Calculated properties

Q: What does r²SCAN give for Ga2AlP3 (No. 156)?
A: The electron band mass is 0.38 mₑ.

Q: What does mBJ give for MgCr2O4 (No. 141) (ε_biax = +1% in the (001) plane)?
A: The mh* (harmonic average over directions) is 2.496 mₑ and the largest on-site spin moment is 2.739 μ_B.
Measurements on unstrained MgCr2O4 (I41/amd) find an ordered moment of 1.94 μB (for Cr, neutron diffraction).

Task: estimate the PBE+D3 result for cubic perovskite CsGeI3.
Answer: mh* (harmonic average over directions) 0.035 mₑ

Task: estimate the GGA-PBEsol result for MgMnTe4 (No. 14).
Answer: average Mn-site bond length (6 nearest neighbors) 2.601 Å

Q: What does PET-OMat-S (machine-learned potential) give for MgNi4S6 (No. 148)?
A: The ΔHf is -0.42 eV atom⁻¹.

Task: estimate the GGA-PBEsol result for Fe2Co5Ni3 (No. 156).
Answer: net magnetization 1.43 μB/atom

Q: What does DFT-LDA give for NaCl-type RbBr (ε_biax = -1.5% in the (110) plane)?
A: The mean atomic volume is 37.1 Å3/atom.
In the lab, unstrained RbBr (Fm-3m) shows a volume of 40.65 Å³/atom (diffraction).

Q: What does GGA-PBEsol give for Al2MoO6 (No. 162) (remark: without LO-TO splitting)?
A: The highest optical phonon frequency at Γ is 831 cm-1.

Task: estimate the AM05 result for TiCo (No. 187).
Answer: calculated Eg 0.00 eV
In the lab, TiCo (Pm-3m) shows a band gap of 0 eV (a metal, no gap).

Task: estimate the PBE+rVV10L result for GaInNAs (No. 160) (pressure: 2 GPa).
Answer: density of states within about 0.2 eV of the Fermi energy 0.242 states/eV per atom

Task: estimate the PBE+D3(BJ) result for In2CS (P3m1) (-1% biaxial strain in the (0001) plane).
Answer: E_strain 2.323 meV per atom and average in-plane stress (tensile positive) -1.809 GPa

Task: estimate the PBE+D3(BJ) result for 2H-VSe2 (using the TaSe2 cell parameters).
Answer: net magnetization 0.31 μB/atom

Q: What does RPBE+D3 give for MgCu4Sn (F-43m) (at 4 GPa)?
A: The calculated Eg is 0.00 eV.

Q: What does AM05 give for Bi2FeAlO6 (No. 12) (pressure: 4 GPa)?
A: The density of states within about 0.2 eV of the Fermi energy is 0.297 states/eV per atom and the spin polarization near EF is -58.80 %.

Q: What does GGA-PBEsol give for ordered CuScS1.5Se0.5 (No. 5)?
A: The length of lattice vector a is 12.49 Å, the unit-cell parameter b is 5.515 Å, the cell length c is 5.357 Å, the D_calc is 3.870 g/cm3, the mean nearest-neighbor separation is 2.339 Å and the β (conventional cell) is 114.2 °.

Q: What does GGA-PBE give for Ni4AgAuSn2 (No. 123) (ε_biax = +1.5% in the (001) plane)?
A: The density of states within about 0.2 eV of the Fermi energy is 0.576 states/eV per atom, the E_strain is 0.697 meV per atom and the average in-plane stress (tensile positive) is 0.662 GPa.

Task: estimate the HSE06@PBE result for PbSnO2 (No. 99).
Answer: calculated Eg 1.38 eV

Task: estimate the DFT-LDA result for MnFePtNi (Pmmm) (+4.5% shear strain between [100] and [010]).
Answer: net magnetization 0.00 μB/atom

Task: estimate the SevenNet-l3i5 (machine-learned potential) result for Mn2PtNi5 (No. 123).
Answer: ΔHf -0.14 eV atom⁻¹

Q: What does r²SCAN give for HfZrTiN3 (No. 12)?
A: The density of states within about 0.4 eV of the Fermi energy is 0.303 states/eV per atom.

Q: What does MACE-MPA-0 (machine-learned potential) give for ordered Mg0.125Zn0.875S (No. 156)?
A: The ΔHf is -0.88 eV atom⁻¹.

Task: estimate the WC result for NaAg2 (No. 227) (pressure: 2.5 GPa).
Answer: mean atomic volume 19.5 Å3/atom
Experimentally, NaAg2 (Fd-3m) at ambient pressure has a volume of 20.72 Å³/atom (diffraction).

Task: estimate the GGA-PBE result for BCT-ZnO (remark: doubtful).
Answer: one-third of the trace of the high-frequency dielectric tensor 5.210 and n_avg (long-wavelength limit, mean over directions) 2.283
In experiments on ZnO (P63mc), the refractive index is 2.02. In experiments on ZnO (wurtzite, P63mc), the electronic permittivity is 3.7 (298 K).

Task: estimate the GGA-PBE result for ordered Sn0.125Si0.875 (No. 215).
Answer: mean atomic volume 22.1 Å3/atom